Computed values

Sr<sub>2</sub>RhGa<sub>6</sub>(10-10) (P-3m1), slab thickness = 5.2 Å
functional: r²SCAN
theoretical electronic band gap: 0.0 eV

KZnP (P-6m2), (11-20) surface, 8.1 Å film
functional: GGA-PBEsol
ionization potential (IP): 3.6 eV

monoclinic lanthanum orthoniobate, Na<sub>La</sub> defect, sublattice concentration 1/4
functional: HSE12s
theoretical width of the largest electronic gap close to E<sub>F</sub>: 3.937 eV
theoretical electronic gap between occupied and empty levels: 0.147 eV
M<sub>tot</sub> per cell: 2 μB
highest spin moment of any atom: 0.508 μB
experiment: undoped LaNbO4 (monoclinic fergusonite, C2/c): band gap = 4.35 eV (powder, UV-vis diffuse reflectance)

Al2PAs (C222), Ge substituting for As (site 1 of 2), 1 in 12
functional: HSE
remark: doubtful: it includes the strain energy of another functional's geometry
ΔE<sub>sub</sub>: 2.7 eV

SrPdAs (P6<sub>3</sub>/mmc), Ag<sub>Pd</sub> defect, sublattice concentration 1/8
functional: HSE
remark: doubtful
electronic DOS in a window of about ±0.4 eV centered on the Fermi energy: 0.327 states/eV per atom

RuCo<sub>2</sub>Ni (P4/mmm)
functional: HSE
formation energy from the elements: -0.1 eV/atom

Zr5NbC6 (C2/m), Si substituting for C (site 2 of 2), 1 in 18
functional: rev-vdW-DF2
remark: doubtful: it includes the strain energy of another functional's geometry
ΔE<sub>sub</sub>: 2.6 eV

MgSc<sub>5</sub>Ir<sub>4</sub>(101) (P4/mmm), slab thickness = 12.3 Å
functional: r2SCAN+SOC
remark: doubtful: it includes the strain energy of another functional's geometry
surface formation energy: 2.1 J/m²

RbKS(100) (Pnma), slab thickness = 12.2 Å
functional: r2SCAN+D4+SOC
electron affinity: 0.6 eV

Pb<sub>2</sub>SnSSe<sub>2</sub> (P-3m1), Sb<sub>Sn</sub> defect, sublattice concentration 1/4
functional: DFT-LDA
theoretical electronic gap between occupied and empty levels: 0.000 eV

kesterite copper zinc tin sulphide, I<sub>S</sub> defect, sublattice concentration 1/16
functional: r2SCAN+D3(BJ)
ΔE<sub>sub</sub>: 1.4 eV

CuInTe2 (I-42d), Ta substituting for In, 1 in 8
functional: HSE
ΔE<sub>sub</sub>: 2.1 eV

NpOSe (P4/nmm)
functional: PBEsol+U
net spin moment: 1.1 μ_B/atom

CaRu<sub>4</sub>Sn<sub>6</sub> (I-42m), Al<sub>Sn</sub> defect (site 1 of 2), sublattice concentration 1/18
functional: r2SCAN+SOC
remark: doubtful: it includes the strain energy of another functional's geometry
ΔE<sub>sub</sub>: 0.3 eV

Ta2Mo (I4/mmm), neutral Ta-on-Mo antisite, 27-atom cell, Ta-rich
functional: PET-OMat-S (machine-learned potential)
E<sub>f</sub>: 0.2 eV

TaWMo<sub>2</sub>C<sub>4</sub> (P3m1), B<sub>C</sub> defect (next to 3 Ta and 3 W), sublattice concentration 1/16
functional: r²SCAN
ΔE<sub>sub</sub>: 1.2 eV

SrY2Ni4Ga2 (C2/m), (010) surface, 8.1 Å film
functional: r²SCAN
WF: 3.4 eV

LaCrAs<sub>2</sub>, (11-20)-oriented film, ~8 Å thick, indexed on the ordered crystal's axes, outermost La replaced by Y
functional: HSE
net spin moment: 1.0 μ_B/atom

AgNi<sub>2</sub>IO<sub>6</sub> (R3), Ni<sub>Ag</sub>[0] defect, supercell of 40 atoms
functional: MS0
remark: doubtful
M<sub>tot</sub> per cell: 11 μB
highest spin moment of any atom: 1.638 μB

ordered In<sub>0.5</sub>Ga<sub>0.125</sub>Al<sub>0.375</sub>Sb (Cm), Ge<sub>Al</sub> defect (site 3 of 3), 16.7% Ge-doped
functional: r²SCAN
theoretical width of the largest electronic gap close to E<sub>F</sub>: 0.264 eV
theoretical electronic gap between occupied and empty levels: 0.000 eV

cubic CaAuBi
functional: r2SCAN-L
theoretical electronic band gap: 0.0 eV

Ca<sub>2</sub>SiTe<sub>4</sub> (Cmmm)
functional: PET-OMat-S (machine-learned potential)
modulus of rigidity (Hill average): 15.54 GPa
Young's modulus (Voigt–Reuss–Hill average): 39.27 GPa
max. Γ phonon freq. (computed cell): 279.6 cm⁻¹
Voigt-Reuss-Hill Poisson ratio ν<sub>VRH</sub>: 0.264
longitudinal sound speed in the polycrystalline material: 3.379 km/s
polycrystalline transverse sound velocity: 1.915 km/s

ordered Ga<sub>0.375</sub>Al<sub>0.625</sub>P (Amm2), Sn<sub>Ga</sub> defect (site 2 of 2), sublattice concentration 1/6
functional: r²SCAN
remark: doubtful
ΔE<sub>sub</sub>: 2.0 eV

Li<sub>2</sub>SrAsH (Cmcm)
functional: GGA-PBEsol
lowest optical-branch frequency at the BZ center (negative for an imaginary mode): 61.44 cm⁻¹